compound  space group  system  method  remark  result  experiment
LaNiO$_6$At  P312, trigonal  neutral argon interstitial defect (Ar$_{\mathrm{i}}$), 27-atom host supercell  SCAN0  -  calculated largest energy gap near the Fermi level 2.212 eV; calculated electronic gap between occupied and empty levels 2.212 eV  -
InAl$_2$P$_3$  P3m1, trigonal  neutral aluminum monovacancy (VAl) (site 2 of 4), 48-atom host supercell  r2SCAN  doubtful: the moment doesn't fit the electron count, so bands are partly filled on this k-mesh  calculated largest energy gap near the Fermi level 1.034 eV; calculated electronic gap between occupied and empty levels 0.000 eV  -
Ge2Si3  I41  B substituting for Si (next to 1 Ge and 3 Si), 1 in 24  HSE06  -  calculated largest energy gap near the Fermi level 0.959 eV; calculated electronic gap between occupied and empty levels 0.000 eV  -
defect chalcopyrite CdAl$_2$Se$_4$  I-4, tetragonal  -  LDA  -  calculated largest energy gap near the Fermi level 2.050 eV; calculated electronic gap between occupied and empty levels 2.050 eV  band gap 3.08 eV (13 K, optical energy gap)
LiAgPb$_2$Cl$_6$  R3, rhombohedral  -  HSE06  -  calculated largest energy gap near the Fermi level 4.669 eV; calculated electronic gap between occupied and empty levels 4.669 eV  -
Al$_4$PAs$_3$  I-42m, tetragonal  neutral aluminum-on-arsenic antisite (AlAs) (site 2 of 2), 64-atom host supercell  r2SCAN  -  calculated largest energy gap near the Fermi level 0.379 eV; calculated electronic gap between occupied and empty levels 0.000 eV  -
Rb$_4$CdZnSn$_2$  C2/m, monoclinic  silver substituting for zinc (AgZn), 1 in every 4 substituted  DSH  -  calculated largest energy gap near the Fermi level 0.269 eV; highest spin magnetic moment among all atomic sites 0.159 Bohr magnetons  -
KCuH$_2$  C2/m, monoclinic  -  HSE06  -  calculated largest energy gap near the Fermi level 2.240 eV; calculated electronic gap between occupied and empty levels 2.240 eV  -
Al$_4$PAsSb$_2$  Pmm2, orthorhombic  -  HSE06  -  calculated largest energy gap near the Fermi level 1.261 eV; calculated electronic gap between occupied and empty levels 1.261 eV  -
Sc$_2$Se$_3$  R-3, rhombohedral  hafnium substituting for scandium (HfSc) (site 3 of 3), 1 in every 16 substituted  r2SCAN+D3(BJ)-ATM  doubtful: the moment doesn't fit the electron count, so bands are partly filled on this k-mesh  calculated largest energy gap near the Fermi level 1.113 eV; calculated electronic gap between occupied and empty levels 0.000 eV  undoped Sc2Se3 (Fddd): band gap 2.13 eV
Sr2HfPtO6  C2/m  -  HSE06  -  calculated largest energy gap near the Fermi level 3.444 eV; calculated electronic gap between occupied and empty levels 3.444 eV  -
palmierite-type Sr$_3$V$_2$O$_8$  -  indium substituting for strontium (In$_{\mathrm{Sr}}$) (10-fold site), 1 in every 6 substituted  HSE06  doubtful  calculated largest energy gap near the Fermi level 1.821 eV; net magnetic moment of the simulation cell (spin only) 0.500 Bohr magnetons; highest spin magnetic moment among all atomic sites 0.239 Bohr magnetons  undoped Sr3V2O8 (R-3m): band gap 3.45 eV (powder, 295 K, UV-visible diffuse reflectance)
CuInCl$_4$  I-4, tetragonal  -  DD-r2SCANH  doubtful  calculated largest energy gap near the Fermi level 4.063 eV  -
Sr4GeS5  I4  neutral S vacancy (5-fold site), 40-atom cell  DD-RSH-CAM  -  calculated largest energy gap near the Fermi level 2.105 eV; calculated electronic gap between occupied and empty levels 2.105 eV  -
LiF$_2$H  R-3m, rhombohedral  neutral fluorine monovacancy (VF), 32-atom host supercell  PBEsol0  -  calculated largest energy gap near the Fermi level 4.840 eV; calculated electronic gap between occupied and empty levels 4.840 eV; net magnetic moment of the simulation cell (spin only) 1 Bohr magnetons; highest spin magnetic moment among all atomic sites 0.317 Bohr magnetons  -
LiZrRhSn  F-43m, cubic  -  HSE12s  -  calculated largest energy gap near the Fermi level 1.604 eV; calculated electronic gap between occupied and empty levels 1.604 eV  -
Cu2SiSSe2  Cmc21  In substituting for Si, 1 in 6  SOGGA11  -  calculated largest energy gap near the Fermi level 0.581 eV; calculated electronic gap between occupied and empty levels 0.000 eV  -
Cd$_6$HgSe$_7$  R3m, rhombohedral  zinc substituting for cadmium (ZnCd) (site 4 of 6), 1 in every 18 substituted  r2SCAN  -  calculated largest energy gap near the Fermi level 0.567 eV; calculated electronic gap between occupied and empty levels 0.567 eV  -
wolframite-type ScTaO$_4$  -  -  HSE06  -  calculated largest energy gap near the Fermi level 5.834 eV; calculated electronic gap between occupied and empty levels 5.834 eV  -
InGa$_6$AlN$_8$  P3m1, trigonal  neutral nitrogen monovacancy (VN) (site 3 of 8), 48-atom host supercell  HISS  doubtful: the moment doesn't fit the electron count, so bands are partly filled on this k-mesh  calculated largest energy gap near the Fermi level 2.329 eV; calculated electronic gap between occupied and empty levels 0.000 eV; net magnetic moment of the simulation cell (spin only) 0.556 Bohr magnetons; highest spin magnetic moment among all atomic sites 0.038 Bohr magnetons  -
3R-AgInO$_2$  -  -  r2SCAN+D3(BJ)-ATM  -  calculated largest energy gap near the Fermi level 0.752 eV; calculated electronic gap between occupied and empty levels 0.752 eV  band gap 1.9 eV (α, delafossite)
Pb6SSeTe4  P1  tin on the lead site (next to 2 S and 4 Te), sublattice concentration 1/18  PBEsol  -  calculated largest energy gap near the Fermi level 0.471 eV; calculated electronic gap between occupied and empty levels 0.471 eV  -
Fr$_4$TlF$_5$  I4, tetragonal  neutral francium-on-thallium antisite (FrTl), 40-atom host supercell  r2SCAN+rVV10  -  calculated largest energy gap near the Fermi level 4.957 eV; calculated electronic gap between occupied and empty levels 4.957 eV  -
chalcopyrite MgGeAs$_2$  -  selenium substituting for germanium (SeGe), 1 in every 8 substituted  evGW0@r2SCAN  -  calculated largest energy gap near the Fermi level 0.668 eV; calculated electronic gap between occupied and empty levels 0.668 eV  -